Calculated properties

Compound  Symmetry  System  Method  Remark  Result  experiment
cubic HgF2  -  -  DFT-PBEsol  -  softest optical mode frequency at q = 0 (negative if unstable) 192.9 cm^-1  -
Ga3P2N  I-4m2, #119  -  DFT-PBEsol  -  bulk modulus 105 GPa  -
Al2BAs3  I-4m2, #119  -  PET-MAD-S 1.6 (machine-learned potential)  -  cell volume per atom 20 Å³ per atom  -
hexagonal TiB2  -  ε_biax = -4.5% in the (0001) plane  DFT-PBE  -  density of states within about 0.2 eV of the Fermi energy 0.112 states/eV per atom  -
Ru3FeNb4Sb4  P-43m, #215  -  DFT-PBEsol  -  cell volume per atom 19 Å³ per atom  -
CsCl-type RuTi  -  ε_biax = +3% in the (110) plane  DFT-PBEsol  -  softest optical mode frequency at q = 0 (negative if unstable) 197.6 cm^-1; electron-phonon coupling strength λ 0.146; electron MFP at room temperature 30.66 nm  -
Sn3WO8  Immm  -  DFT-PBEsol  -  cell volume per atom 12 Å³ per atom  -
rocksalt ScS  Fm-3m, #225  -  DFT-PBEsol  -  density of states within about 0.2 eV of the Fermi energy 0.506 states/eV per atom; mean Fermi velocity ⟨vF⟩ 7.537 10⁵ m/s; Hill-averaged shear modulus GH 59.88 GPa; Hill Young's modulus EH 152.2 GPa; single-crystal elastic constant C11 272.8 GPa; single-crystal elastic constant C12 29.85 GPa  -
Nb2TaTiC4  P4/mmm, #123  -  DFT-PBEsol  -  calculated band gap 0.0 eV  -
Na2Te  Fm-3m  -  DFT-r2SCAN  -  cell volume per atom 32 Å³ per atom  volume 32.42 Å³/atom (diffraction)
WC-type MoP  -  biaxially strained by +4.5% in the (10-10) plane, cell otherwise fixed  PET-OMat-S (machine-learned potential)  without LO-TO splitting  highest optical phonon frequency at Γ 351 cm^-1  unstrained MoP (P-6m2): highest zone-centre phonon 409 cm⁻¹ (single crystal, Raman at room temperature)
InGaP2  P3m1, #156  -  DFT-PBEsol  -  cell volume per atom 23 Å³ per atom  -
Be8SeS7  F-43m  -  DFT (LDA)  doubtful: it includes the strain energy of another functional's geometry  mixing enthalpy with respect to F-43m BeSe and F-43m BeS 6.548 meV/atom  -
alpha-Li2O  -  ε_biax = -2% in the (001) plane  HSE06@PBE  -  calculated minimum vertical band gap 7.410 eV  -
alpha-Sn  Fd-3m, #227  +2% [111] uniaxial strain, lateral dimensions fixed  DFT-PBE  -  density of states within about 0.2 eV of the Fermi energy 0.086 states/eV per atom; strain-induced change in total energy 3.066 meV/atom; stress along the uniaxial loading direction (positive for tension) 1.335 GPa  -
rocksalt BaO  -  -  PET-OMAD-S (machine-learned potential)  -  bulk modulus 73 GPa  bulk modulus 66.2 GPa (6-coordinated)
Al3P2As  P3m1, #156  -  DFT-PBEsol  -  bulk modulus 82 GPa  -
MoB2  P63/mmc  -  DFT-PBE  -  density of states within about 0.2 eV of the Fermi energy 0.210 states/eV per atom  -
TaZr2TiN4  P4/mmm  on the lattice of HfZr2TiN4  DFT-r2SCAN  -  density of states within about 0.2 eV of the Fermi energy 0.402 states/eV per atom  -
zinc-blende CdSe  F-43m  -  LDA+SOC  -  cell volume per atom 27 Å³ per atom  CdSe (P63mc): volume 28.05 Å³/atom (diffraction)
ZrRuPtSi2  I-4m2  -  PET-OMat-S (machine-learned potential)  -  single-crystal elastic constant C44 69.17 GPa; Poisson's ratio (Hill) 0.302; speed of sound (longitudinal, polycrystalline) 5.679 km s⁻¹; vt (polycrystal) 3.027 km s⁻¹; Debye temperature ΘD from the average sound velocity 400.9 K  -
GaAl3Sb4  P-4m2  -  PET-OMAD-S (machine-learned potential)  -  cell volume per atom 29 Å³ per atom  -
VZrB2  P4/mmm, #123  cell parameters taken from ZrVC2  DFT-r2SCAN  -  intrinsic resistivity at 300 K 7 micro-ohm cm  -
AlCu2Ru  P-3m1, #164  cell parameters taken from AgCu2Al  DFT-r2SCAN  -  density of states within about 0.2 eV of the Fermi energy 0.876 states/eV per atom; Drude plasma energy ħω_p averaged over directions 5.338 eV; intraband plasma frequency ωp (E ∥ ab) 5.723 eV; c-axis Drude plasma frequency 4.470 eV; ⟨ρλ⟩ (orientational average) 8.373 10⁻¹⁶ Ω m²; resistivity–mean free path product in the basal plane 7.424 10⁻¹⁶ Ω m²  -